DFT results

Within r2SCAN+rVV10, CsBrCl₄ in I4/mcm is found to have a formation energy of -0.9 eV per atom.
Within r2SCAN meta-GGA, Rb4WRe2O12 in P-3m1 is found to have a formation energy of -2.1 eV per atom.
Within r2SCAN meta-GGA, NbMoB4 in P6/mmm is found to have a formation energy of -0.5 eV per atom.
CsNaAc2O4 in R3m was studied in r2SCAN meta-GGA, where its formation energy equals -2.7 eV per atom.
Within r2SCAN meta-GGA, CsNb₃S₆ in P3̄1m is found to have a formation energy of -1.3 eV per atom.
GaOF in Pmn2₁ was studied in rev-vdW-DF2, where its formation energy equals -2.2 eV per atom.
Within r2SCAN meta-GGA, ScAgGe in P6̄2m is found to have a formation energy of -0.6 eV per atom.
Na₂Hg in P6/mmm was studied in r2SCAN meta-GGA, where its formation energy equals -0.1 eV per atom.
Within r2SCAN meta-GGA, Ba2LaInO5 in Pna21 is found to have a formation energy of -2.8 eV per atom.
Ba₂Mg₂WSb₂O₁₂ in P312 was studied in r2SCAN meta-GGA, where its formation energy equals -2.4 eV per atom.
Within r2SCAN meta-GGA, MgInBiH in P4/nmm is found to have a formation energy of -0.1 eV per atom.
KGaHF3 in P4bm was studied in r2SCAN+rVV10, where its formation energy equals -2.3 eV per atom.
Within r2SCAN+rVV10, Sr₂VN₃ in C2/c is found to have a formation energy of -1.4 eV per atom.
Within r2SCAN meta-GGA, NbNiTl in F4̄3m is found to have a formation energy of 0.1 eV per atom.
LiBeGe in F4̄3m was studied in DFT (PBE), where its formation energy equals 0.0 eV per atom.
Within r2SCAN meta-GGA, Na₃Mg in Pm3̄m is found to have a formation energy of 0.1 eV per atom.
BaSn₃ in P6₃/mmc was studied in r2SCAN+rVV10, where its formation energy equals -0.5 eV per atom. When it is measured, the formation enthalpy is -194.6 kJ/mol.
Within PBE0, ferroelectric LiNbO3 in R3c is found to have a formation energy of -2.7 eV per atom. As measured, it has a formation enthalpy of -1342 kJ/mol, or -2.782 eV/atom (rhombohedral, powder, 298 K, oxide melt solution calorimetry with thermochemical cycle).
LiAgAl₂ in P4/mmm was studied in r2SCAN meta-GGA, where its formation energy equals -0.1 eV per atom.
SnBi in P3̄m1 was studied in r2SCAN meta-GGA, where its formation energy equals 0.1 eV per atom.
BaMoCoAs₂ in I4̄m2 was studied in r2SCAN meta-GGA, where its formation energy equals -0.6 eV per atom.
Within r2SCAN meta-GGA, YZn₄Al₄P₈ in P3̄m1 is found to have a formation energy of -0.7 eV per atom.
Within HSE06+D3, wurtz-stannite AgCd₂GaSe₄ is found to have a formation energy of -0.6 eV per atom.
KHgAsO4 in Fdd2 was studied in r2SCAN meta-GGA, where its formation energy equals -1.3 eV per atom.